Calculated properties

| compound | space group | system | lab value | method | remark | result |
|---|---|---|---|---|---|---|
| Hf2In | P63/mmc, #194 | (10-10) facet | - | r2SCAN | - | E_vac − E_F 4.0 eV |
| Mg3WO6 | R-3, #148 | compare: mixture | - | PBEsol against the same mixture relaxed again | - | formation energy with respect to competing phases (PBEsol) 29 meV per atom |
| Ru2AlSi | P4/mmm, #123 | - | - | r2SCAN | - | net spin moment 0.0 Bohr magnetons per atom |
| TaW4 | I4/m | - | - | PBEsol | - | ΔE_f -0.1 eV atom⁻¹ |
| ordered SnSe1.5S0.5 | C2, #5 | - | - | r2SCAN+rVV10 | - | calculated band gap 1.6 eV |
| MgBe3S4 | P63mc | - | - | a calculation of effective masses (r2SCAN on HSE06's structure, without spin-orbit coupling) | - | absolute CBM offset between spin channels 0.00 eV; splitting between the lowest and next conduction bands at the conduction band minimum 1.47 eV; minimum splitting between the top two valence bands near the VBM 0.00 eV; minimum eigenvalue of the hole effective-mass tensor 1.31 mₑ; maximum eigenvalue of the hole effective-mass tensor 1.83 mₑ; energy separation between the VBM and the opposite-spin valence band edge 0.00 eV |
| Heusler LiNi2Ge | Fm-3m | - | - | r2SCAN | the magnetic order is undecided | net spin moment 0.1 Bohr magnetons per atom |
| Ag16Cd7GaMoSi7Te8Se24 | Cm | - | - | r2SCAN+rVV10 | the magnetic order is undecided | net spin moment 0.0 Bohr magnetons per atom |
| CsCuS | Cmcm, #63 | - | - | rev-vdW-DF2 | - | density ρ 4.07 g/cm³; E_hull (compound itself excluded from the hull) 38 meV per atom |
| CaY2C6 | I4/mmm, #139 | - | - | r2SCAN | - | net spin moment 0.0 Bohr magnetons per atom |
| Na2HfTeO6 | P21/c, #14 | - | - | r2SCAN | - | B_0 135 GPa |
| Mg4Ag11Be | Amm2, #38 | - | - | r2SCAN | - | ΔE_f -0.1 eV atom⁻¹ |
| 1T-molybdenum(IV) sulfide | P-3m1, #164 | - | MoS2 (molybdenite, P63/mmc): density = 4.92 g/cm³ | r2SCAN+D4 | - | density ρ 4.93 g/cm³; E_hull (compound itself excluded from the hull) 294 meV per atom; DOS at the Fermi level 0.36 per eV per atom |
| BeSiN2 (beryllium silicon nitride) | P212121, #19 | - | BeSiN2 (Pna21): volume = 8.36 Å³/atom (diffraction) | HSE06 | - | cell volume per atom 9 Å³/atom |
| Pt2SbP7F24 | R3m, #160 | (01-15) facet | - | r2SCAN+rVV10 | - | surface energy σ 0.1 J/m2 |
| KCuSe | Pnma | - | - | r2SCAN+rVV10 | - | shear modulus μ 7 GPa; Young's modulus 18 GPa |